formula; symmetry; theory; ΔHf [eV atom⁻¹]; measured
NaYZrSbBr; I4/mmm; r2SCAN meta-GGA; -1.18; -
tetragonal In₂MgTe₄; P-42c, no. 112; r2SCAN+rVV10; -0.60; -
orthorhombic HfCaBaO₄; Pnma, no. 62; HSE06 hybrid DFT; -3.19; -
orthorhombic NbNa₂AsO₆; Ima2, no. 46; r2SCAN meta-GGA; -2.09; -
monoclinic W₆NbMnSr₂₄N₃₂; Cm, no. 8; r2SCANh; -1.04; -
hexagonal Bi₂Ge₂Te₅; P-3m1, no. 164; r2SCAN+rVV10; -0.15; formation enthalpy = -210 kJ/mol (powder, 298 K, EMF of concentration cells)
tetragonal Mg₂AsCl; I-42d, no. 122; HSE06+D3; -1.01; -
monoclinic NiCo₉Fe₅Si₅; P2₁, no. 4; r2SCAN meta-GGA; -0.39; -
Fe5Si2Te2; P42/m; r2SCAN meta-GGA; 0.10; -
La2Nd2Ir11; P-3m1; r2SCAN meta-GGA; -0.54; -
hexagonal Ni₂Co₃Y; P6/mmm, no. 191; r2SCAN meta-GGA; -0.14; -
monoclinic In₂YBa₃O₄; P2₁/m, no. 11; DFT (PBEsol); -2.27; -
Ti4WC5; I4/m; r2SCAN meta-GGA; -0.84; -
tetragonal TaKAs₂; P-4m2, no. 115; r2SCAN+rVV10; -0.17; -
monoclinic Ti₇NiO₁₆; P2₁/m, no. 11; r2SCAN meta-GGA; -2.98; -
Er2ZnSi3; Fmmm; r2SCAN meta-GGA; -0.67; -
orthorhombic TlTi₆B₁₁; Cmmm, no. 65; r2SCAN meta-GGA; -1.00; -
rhombohedral AlScO₃; R-3, no. 148; DFT-LDA; -3.61; -
Ta36AuSi17C18; P-6m2; r2SCAN meta-GGA; -0.53; -
orthorhombic PtNiMo₂; Pmma, no. 51; r2SCAN meta-GGA; -0.14; -
tetragonal CuZr₂Sb₃; P-4m2, no. 115; r2SCAN meta-GGA; -0.53; -
trigonal Ni₂MgF₆; P-31m, no. 162; r2SCAN+U+rVV10; -2.79; -
monoclinic AlAuSe₂; C2, no. 5; r2SCAN meta-GGA; -0.57; -
Yb2NiZnSn2; Pmc21; r2SCAN meta-GGA; -0.58; -
orthorhombic ZrLi₂O₃; Cmcm, no. 63; r2SCAN meta-GGA; -2.93; ZrLi2O3 (C2/c): formation enthalpy = -1760.2 kJ/mol (298.15 K)
orthorhombic Hf₃Y₃LaN₈; Cmc2₁, no. 36; r2SCAN meta-GGA; -1.90; -
rhombohedral Ti₅CN₃; R3m, no. 160; r2SCAN meta-GGA; -1.55; -
AlTiCS2; Cmcm; DFT (PBEsol); -0.41; -
tetragonal HgCa₂N₂; I4/mmm, no. 139; r2SCAN+rVV10; -0.73; -
Na2SnS3; C2/m; r2SCAN meta-GGA; -1.04; -
orthorhombic InSeO₅H; Pnma, no. 62; r2SCAN meta-GGA; -1.14; -
hexagonal OsRe₃Sc₂; P6₃/mmc, no. 194; r2SCAN meta-GGA; -0.40; -